Calculated properties

Calculations on Ta2W2Cu (I4/mmm) with HISS (remark: without LO-TO splitting) yield a top optical phonon of 222 cm⁻¹.

With GGA-PBEsol, we obtain for NbPt2Cu (Pmmm) (remark: without LO-TO splitting) a top optical phonon of 224 cm⁻¹.

With EAM (force field), we obtain for Ti4AuAg (Cmmm) (remark: doubtful: it relaxed to a cell whose proportions differ from the given one's by over 8%; without LO-TO splitting) a top optical phonon of 262 cm⁻¹.

With SevenNet-l3i5 (machine-learned potential), we obtain for D022 VPd3 (+1.5% shear strain between [100] and [001]) (remark: without LO-TO splitting) a top optical phonon of 229 cm⁻¹.

Calculations on Ni2PdS4 (Cmmm) with GGA-PBEsol (remark: without LO-TO splitting) yield a top optical phonon of 323 cm⁻¹.

With HSE, we obtain for PbGe4O9 (C2) (remark: without LO-TO splitting) a top optical phonon of 930 cm⁻¹.

With GGA-PBEsol, we obtain for Cs3TaS2Se2 (Fmm2) (+2% biaxial strain in the (001) plane, other dimensions held) (remark: without LO-TO splitting) a top optical phonon of 426 cm⁻¹.

Calculations on Zr3Ga5 (Pmmm) (on the lattice of Ti3Ga5) with r²SCAN (remark: without LO-TO splitting) yield a top optical phonon of 311 cm⁻¹.

With GGA-PBEsol, we obtain for CsCl-type RhZr (remark: without LO-TO splitting) a top optical phonon of 163 cm⁻¹.

With DFT-LDA, we obtain for MoNi2 (P6/mmm) (remark: without LO-TO splitting) a top optical phonon of 328 cm⁻¹.

With SOGGA, we obtain for In4GaAs3Sb2 (R3m) (remark: without LO-TO splitting) a top optical phonon of 219 cm⁻¹.

Calculations on In6Al2O (Fm-3m) with SevenNet-0 (machine-learned potential) (remark: without LO-TO splitting) yield a top optical phonon of 200 cm⁻¹.

With MACE-MPA-0+D3(BJ) (machine-learned potential), we obtain for Hf2Sn3S10 (P-3m1) (+1.8% shear strain between [11-20] and [0001]) (remark: without LO-TO splitting) a top optical phonon of 351 cm⁻¹.

With PET-MAD-S 1.6 (machine-learned potential), we obtain for ScCuPb (F-43m) (on the lattice of ScAuPb) (remark: without LO-TO splitting) a top optical phonon of 157 cm⁻¹.

Calculations on HfAl5 (Cmmm) (+2% uniaxial strain along [001], other dimensions held) with HSE (remark: without LO-TO splitting) yield a top optical phonon of 310 cm⁻¹.

Calculations on Cd2STe (I-42d) with PET-OMAD-S (machine-learned potential) (remark: without LO-TO splitting) yield a top optical phonon of 267 cm⁻¹.

With SevenNet-l3i5 (machine-learned potential), we obtain for Al2GeS (I-42d) (-1.5% biaxial strain in the (110) plane) (remark: without LO-TO splitting) a top optical phonon of 326 cm⁻¹.

Calculations on Na2CuAs (Cmcm) with r²SCAN (remark: without LO-TO splitting) yield a top optical phonon of 296 cm⁻¹.

Calculations on ZrNbWPd (Immm) (+1% uniaxial strain along [010]) with GGA-PBEsol (remark: without LO-TO splitting) yield a top optical phonon of 247 cm⁻¹.

With PET-OMAD-S (machine-learned potential), we obtain for MoAl (Fd-3m) (remark: without LO-TO splitting) a top optical phonon of 349 cm⁻¹.

With GGA-PBEsol, we obtain for RbB3S5 (P1) (remark: without LO-TO splitting) a top optical phonon of 958 cm⁻¹.

Calculations on SrCaCl2 (R-3m) with r²SCAN (remark: without LO-TO splitting) yield a top optical phonon of 215 cm⁻¹.

With SOGGA, we obtain for hexagonal HfB2 (+2% uniaxial strain along [1-100]) (remark: without LO-TO splitting) a top optical phonon of 823 cm⁻¹.

Calculations on Ag2HgSnS2Se2 (Fmm2) with PET-OMAD-S (machine-learned potential) (remark: without LO-TO splitting) yield a top optical phonon of 305 cm⁻¹.

With SevenNet-0 (machine-learned potential), we obtain for MgCu2SnSe4 (I-4) (+3% shear strain between [110] and [001]) (remark: without LO-TO splitting) a top optical phonon of 256 cm⁻¹.

Calculations on B3P2Bi (P3m1) with GGA-PBEsol (remark: without LO-TO splitting) yield a top optical phonon of 788 cm⁻¹.

Calculations on CaZn3S2Se2 (R3m) with HSE (remark: without LO-TO splitting) yield a top optical phonon of 335 cm⁻¹.

Calculations on B3AlSb3As (Amm2) (at 1.5 GPa) with SevenNet-l3i5 (machine-learned potential) (remark: without LO-TO splitting) yield a top optical phonon of 643 cm⁻¹.

Calculations on Al4SeS3 (Cm) with r²SCAN+D3(BJ) (remark: without LO-TO splitting) yield a top optical phonon of 494 cm⁻¹.

With GGA-PBEsol, we obtain for TaAu5 (P-62m) (remark: without LO-TO splitting) a top optical phonon of 158 cm⁻¹.

Calculations on RbCaSbI6 (P312) (+1.5% biaxial strain in the (0001) plane) with DFT-LDA (remark: doubtful: it relaxed to a cell whose proportions differ from the given one's by over 8%; without LO-TO splitting) yield a top optical phonon of 191 cm⁻¹.

Experiment gives unstrained PbS (Fm-3m) a highest zone-centre phonon of 65 cm⁻¹ (at 300 K). Calculations on galena (PbS) (Fm-3m) (+1% biaxial strain in the (111) plane) with PET-OMAD-S (machine-learned potential) (remark: without LO-TO splitting) yield a top optical phonon of 72 cm⁻¹.